Calculated properties

Crystal & Symmetry & System & Theory & Compression modulus [GPa] & experiment \\
\hline
rock-salt CsCl & Fm$\bar{3}$m, No. 225 & - & DFT (r2SCAN) & 15 & CsCl (phase not stated): bulk modulus = 18.2 GPa (adiabatic) \\
trigonal Hf$_2$TiC$_2$N & P3m1, No. 156 & - & DFT-PBEsol & 259 & - \\
tetragonal Cd$_2$STe & P$\bar{4}$m2, No. 115 & - & DFT-PBEsol & 50 & - \\
TiTaGe2 & P4mm & - & PET-MAD-S 1.6 (machine-learned potential) & 128 & - \\
tetragonal ZrSiSe & P4/nmm, No. 129 & - & DFT-PBEsol & 117 & bulk modulus = 80 GPa (tetragonal P4/nmm, 298 K, Birch-Murnaghan fit, B0' = 16, high-pressure synchrotron XRD) \\
tetragonal TiNbCN & P4/mmm, No. 123 & - & DFT-PBEsol & 308 & - \\
LuAg & Pm-3m & - & DFT (r2SCAN) & 82 & - \\
trigonal TiTaN & P3m1, No. 156 & - & PET-OMat-S (machine-learned potential) & 221 & - \\
cubic ZrPtSi & F$\bar{4}$3m, No. 216 & - & PET-OMAD-S (machine-learned potential) & 154 & - \\
cubic NaSbF$_6$ & Fm$\bar{3}$m, No. 225 & external pressure of 5 GPa & DFT-PBEsol & 56 & - \\
AlH3 & R-3c & - & DFT-PBEsol & 38 & bulk modulus = 47.9 GPa (298 K, DAC XRD compression) \\
tetragonal RuCoNiAl$_3$ & P4mm, No. 99 & - & DFT (r2SCAN) & 194 & - \\
rhombohedral Al$_4$Sb$_3$As & R3m, No. 160 & - & DFT-PBE & 52 & - \\
wurtzite ZnS & P63mc & - & DFT-PBEsol & 79 & bulk modulus = 76 GPa (single crystal) \\
orthorhombic ZrNi$_2$Si$_2$ & Fmmm, No. 69 & - & DFT-PBEsol & 185 & - \\
trigonal NbRe$_2$ & P$\bar{3}$m1, No. 164 & - & DFT (r2SCAN) & 309 & - \\
rock-salt NaI & - & - & PET-OMAD-S (machine-learned potential) & 15 & bulk modulus = 15.1 GPa (NaCl structure, 298 K, adiabatic) \\
tetragonal IrCuAl$_2$ & P4/mmm, No. 123 & - & DFT (LDA) & 192 & - \\
chalcopyrite GaAlAs$_2$ & I$\bar{4}$2d, No. 122 & - & DFT (r2SCAN) & 75 & - \\
GaAl2N3 & P3m1 & - & DFT-PBEsol & 198 & - \\
rock-salt NaF & Fm$\bar{3}$m, No. 225 & - & PET-OMAD-S (machine-learned potential) & 46 & bulk modulus = 48.5 GPa (single crystal, 300 K, from measured single-crystal elastic constants) \\
tetragonal TiMoC & I$\bar{4}$m2, No. 119 & - & DFT (r2SCAN) & 204 & - \\
cubic KAg$_3$Cl$_4$ & Pm$\bar{3}$m, No. 221 & - & PET-OMAD-S (machine-learned potential) & 43 & - \\
tetragonal TiAg$_3$ & P4/mmm, No. 123 & - & DFT-PBEsol & 122 & - \\
cubic BaCl$_2$ & - & - & revPBE+D3 & 28 & BaCl2 (Pnma): bulk modulus = 47.2 GPa \\
rhombohedral InGaN$_2$ & R$\bar{3}$m, No. 166 & +1% [0001] uniaxial strain & DFT-PBEsol & 196 & - \\
TaWNbRu & F-43m & - & DFT-PBEsol & 263 & - \\
rhombohedral AuGaO$_2$ & R$\bar{3}$m, No. 166 & - & DFT-PBEsol & 176 & - \\
Zr & Fm-3m & - & DFT-PBEsol & 97 & Zr (hcp, P63/mmc): bulk modulus = 94.9 GPa \\
NaCl-type LiH & - & external pressure of 5 GPa & DFT (LDA) & 57 & LiH (Fm-3m) at ambient pressure: bulk modulus = 32.35 GPa (from measured elastic constants) \\
half-Heusler ScNiSb & F$\bar{4}$3m, No. 216 & - & DFT-PBEsol & 115 & - \\
tetragonal SrPd$_2$As$_2$ & I4/mmm, No. 139 & - & DFT-PBEsol & 92 & - \\